B2 CdO by r2SCAN → average volume per atom 12.1 Å³ per atom [experimental value: CdO (Fm-3m): volume 12.94 Å³/atom (diffraction)]
Sr₄Ta₂O₉ (P3̄c1) by r2SCAN → lattice contribution to the thermal conductivity along a at room temperature (Boltzmann transport, r2SCAN functional) 1.70 W/(m K), BTE-calculated b-direction phonon thermal conductivity κ_ph at room temperature in r2SCAN 1.70 W/(m K), r2SCAN BTE lattice thermal conductivity along c at room temperature 2.05 W/(m K), Λ at κ_cum/κ_L = 0.5 (r2SCAN phonon BTE, 300 K) 10.2 nm, r2SCAN-BTE orientationally averaged lattice thermal conductivity at room temperature in the isotopically pure limit 1.84 W/(m K), four-phonon scattering rate of heat-carrying phonons normalized to their total rate at room temperature (Boltzmann equation, r2SCAN functional) 6.5 %